First-principles data

compound & space group & system & experiment & method & remark & result \\
\hline
Nb2VS3 & R32 & - & - & HSE06 & doubtful: it includes the strain energy of another functional's geometry & E$_{mix}$ (ref. NbS and VS, both P-6m2) 26.54 meV atom⁻¹ \\
hexagonal OZr & - & +3.6% [0001]/[1-100] shear strain & - & PET-OMat-S (machine-learned potential) & - & E$_{strained}$ − E$_{unstrained}$ 7.809 meV atom⁻¹; shear stress σ$_{s}$ 5.222 GPa \\
CoCu5 & P2/m & - & - & TM & - & net magnetic moment μ 0.24 Bohr magnetons per atom \\
Ba4SbTe2Br & I4/mmm & - & - & vdW-DF-cx & - & lowest zone-centre optic mode frequency (negative when imaginary) 37.65 cm^-1 \\
CdSSeZn & P3m1, No. 156 & - & Cd0.5Zn0.5S0.5Se0.5 (wurtzite, P63mc): band gap 2.43 eV (film, 300 K, optical transmission) & LDA & - & computed smallest direct gap 1.083 eV \\
Al$_{4}$Ba$_{2}$Si$_{3}$Sn & P-4m2, No. 115 & - & - & HSE06 & - & density of states within about 0.2 eV of the Fermi energy 0.314 states/eV per atom; second-order elastic constant C$_{11}$ 61.18 GPa; second-order elastic constant C$_{12}$ 77.29 GPa; second-order elastic constant C$_{13}$ 34.08 GPa; second-order elastic constant C$_{33}$ 117.5 GPa; second-order elastic constant C$_{44}$ 37.62 GPa \\
CaO & - & - & - & r²SCAN & - & highest zone-center phonon frequency of the computed cell 291.6 cm^-1 \\
AsS$_{3}$Zn & C2/m, No. 12 & - & - & r2SCAN+D3(BJ) & - & E$_{f}$ -0.38 eV atom⁻¹ \\
Cu2GeS3 & Imm2 & - & - & PBEsol & - & V/N 18.0 Å^3/atom \\
HfAu2Ga & P4/mmm & - & - & r²SCAN & - & basal-plane resistivity scaling figure of merit (ρ$_{0λ}$) 7.841 10⁻¹⁶ Ω m²; bulk resistivity × MFP, c direction 15.11 10⁻¹⁶ Ω m² \\
Al$_{3}$RuZr$_{2}$ & R-3m, No. 166 & - & - & HSE06 & - & second-order elastic constant C$_{33}$ 289.8 GPa; second-order elastic constant C$_{44}$ 100.5 GPa; Voigt-Reuss-Hill Poisson ratio ν$_{VRH}$ 0.251; longitudinal sound velocity v$_{l}$ (polycrystalline) 6.690 km/s; transverse wave speed c$_{T}$ in a polycrystalline solid 3.856 km/s; Debye temperature from elastic constants 496.0 K \\
AlC$_{2}$ & P6/mmm, No. 191 & in the unit cell of AlB$_{2}$ & - & r²SCAN & - & average nearest-neighbor distance 1.945 Å; ⟨d⟩ from the C site to its 3 NNs 1.729 Å \\